Simulation summary

La2Zn2In [P4/mbm] | r2SCAN meta-GGA | ΔEf: -0.48 eV atom⁻¹
Gd6MoO12 [R-3] | DFT (PBEsol) | ΔEf: -3.28 eV atom⁻¹
CaSc4Zn5 [P4/mmm] | BEEF-vdW (remark: doubtful: it includes the strain energy of another functional's geometry) | ΔEf: -0.34 eV atom⁻¹
Rh4Co4Hg4Al3Ga [P-43m] | DFT (PBEsol) | ΔEf: -0.11 eV atom⁻¹
Fe4Ir [I4/m] | PET-OMat-S (machine-learned potential) | ΔEf: -0.04 eV atom⁻¹
tetragonal strontium hafnium oxide | WC (remark: doubtful: it includes the strain energy of another functional's geometry) | ΔEf: -3.42 eV atom⁻¹; vs experimental value: SrHfO3 (monoclinic): formation enthalpy = -1783.6 kJ/mol (298 K)
TiIrCoGe [I-4m2] | SevenNet-l3i5 (machine-learned potential) | ΔEf: -0.58 eV atom⁻¹
Cu3NiAl6 [Amm2] | r2SCAN+rVV10 (remark: doubtful: it includes the strain energy of another functional's geometry) | ΔEf: -0.21 eV atom⁻¹
Y2ScH3I6 [Cm] | PET-OMat-S+D3(BJ) (machine-learned potential) | ΔEf: -1.42 eV atom⁻¹
VGaO3 [Cmcm] | HSE06 hybrid DFT (remark: not the ground state) | ΔEf: -2.29 eV atom⁻¹
Ni10HgAu [C2/m] | HSE06 hybrid DFT (remark: doubtful: the cell isn't fully relaxed) | ΔEf: -0.05 eV atom⁻¹
Cs4IrO4 [C2/m] | r2SCAN meta-GGA | ΔEf: -1.34 eV atom⁻¹
BaSr3Si6 [Amm2] | GAM (remark: doubtful: it includes the strain energy of another functional's geometry) | ΔEf: -0.07 eV atom⁻¹
Hf2TiPd2Ni2As4 [Pm] | DFT (PBEsol) | ΔEf: -0.81 eV atom⁻¹
YIr3 [C2/m] | r2SCAN+rVV10 | ΔEf: -0.62 eV atom⁻¹
RuCo4Si5 [Cmmm] | PET-OMat-S (machine-learned potential) | ΔEf: -0.42 eV atom⁻¹
TbTiSi [P4/nmm] | r2SCAN meta-GGA (remark: doubtful: it includes the strain energy of another functional's geometry) | ΔEf: -0.75 eV atom⁻¹
Hf2NiSi3 [Fmmm] | HSE06 hybrid DFT (remark: doubtful: it includes the strain energy of another functional's geometry) | ΔEf: -0.73 eV atom⁻¹
HfTiAg10 [I4/mmm] | r2SCAN meta-GGA | ΔEf: 0.04 eV atom⁻¹
BaRhIrSn2 [I-4m2] | DFT (PBEsol) | ΔEf: -0.51 eV atom⁻¹
Cd3Hg3SeTe5 [P3m1] | DFT-LDA (remark: doubtful: it includes the strain energy of another functional's geometry) | ΔEf: -0.24 eV atom⁻¹
Sn2PbP2Se6 [P-3] | DFT (PBEsol) | ΔEf: -0.22 eV atom⁻¹
Li6Ce2Bi3As [Cm] | r2SCAN meta-GGA (remark: doubtful: it includes the strain energy of another functional's geometry) | ΔEf: -0.83 eV atom⁻¹
Nb4Pd8TlInGa2 [Fmmm] | AM05 (remark: doubtful: it includes the strain energy of another functional's geometry) | ΔEf: -0.35 eV atom⁻¹
Al3In5O12 [Imm2] | r2SCAN+D3(BJ) (remark: doubtful: it includes the strain energy of another functional's geometry) | ΔEf: -2.19 eV atom⁻¹
Sc2CF2 [R-3m] | r2SCAN+D3(BJ) | ΔEf: -2.73 eV atom⁻¹
Ir8Ag5Rh [Amm2] | DFT-LDA (remark: doubtful: it includes the strain energy of another functional's geometry) | ΔEf: 0.27 eV atom⁻¹
ZnInAsSe [R3m] | rVV10 (remark: doubtful: it includes the strain energy of another functional's geometry) | ΔEf: -0.39 eV atom⁻¹
Ir2Zn2B [P4/mbm] | r2SCAN+SOC (remark: doubtful: it includes the strain energy of another functional's geometry) | ΔEf: -0.28 eV atom⁻¹
FePt3 [P63/mmc] | MACE-MPA-0 (machine-learned potential) | ΔEf: -0.17 eV atom⁻¹; vs experimental value: FePt3 (Pm-3m): formation enthalpy = -82.6 kJ/mol (give or take 0.024)
Au2Cu3 [Immm] | r2SCAN meta-GGA | ΔEf: -0.01 eV atom⁻¹
BaAlAsPO8 [P3m1] | LAK (remark: doubtful: it includes the strain energy of another functional's geometry) | ΔEf: -2.44 eV atom⁻¹